* Nd2Co15Ga2 [#166]: r²SCAN volume 13.2 Å³ per atom
* C36 HfZn2 [P63/mmc]: r²SCAN volume 16.1 Å³ per atom [lab value: HfZn2 (Fd-3m): volume = 16.34 Å³/atom (diffraction)]
* MgSnP [#12]: r²SCAN+rVV10 volume 26.1 Å³ per atom
* BaCaPt2Sn2 [#164]: r²SCAN volume 25.8 Å³ per atom
* Pb4ScTa3O13 [#160]: r²SCAN volume 14.3 Å³ per atom
* Ca2TiPt7P3 [#119]: r²SCAN volume 16.8 Å³ per atom
* NaInGaI3 [#11]: r²SCAN+rVV10 volume 35.8 Å³ per atom
* YSc [#62]: r²SCAN volume 29.2 Å³ per atom
* RbLiBe2Br6 [#148]: r²SCAN+rVV10 volume 30.5 Å³ per atom
* Rb3Ce3ThSe8 [#166]: r²SCAN+rVV10 volume 35.0 Å³ per atom
* SrNi4Ge6 [I-42m]: r²SCAN volume 16.1 Å³ per atom
* NaCoS2 [P-3m1]: r²SCAN volume 16.1 Å³ per atom
* C14H7Cl2FN2O3 [#2]: r²SCAN+rVV10 volume 11.1 Å³ per atom
* C20H10F2N2O2 [#2]: r²SCAN+rVV10 volume 10.2 Å³ per atom [lab value: volume = 10.04 Å³/atom (300 K, diffraction)]
* Cs2BiCu3F12 [R-3m]: r²SCAN+U volume 17.1 Å³ per atom
* Mn2FeCr3O8 [#166]: r²SCAN+U volume 10.8 Å³ per atom
* ScRuRhSi [#216]: r²SCAN volume 14.1 Å³ per atom
* C4H12N14O2 [#14]: r²SCAN+rVV10 volume 8.7 Å³ per atom [lab value: volume = 9.15 Å³/atom (293 K, diffraction)]
* Y8SiAs3Te4 [#166]: r²SCAN+rVV10 volume 26.8 Å³ per atom
* Y2Ir2Ga3 [#12]: r²SCAN volume 18.8 Å³ per atom
* Rb3Pb2CeS6 [C2/m]: r²SCAN+rVV10 volume 28.8 Å³ per atom
* YIrB4 [#55]: r²SCAN volume 10.2 Å³ per atom
* Ba2RhIr3O12 [#5]: r²SCAN volume 13.7 Å³ per atom
* Hf2Co3Ni [R-3m]: r²SCAN volume 13.7 Å³ per atom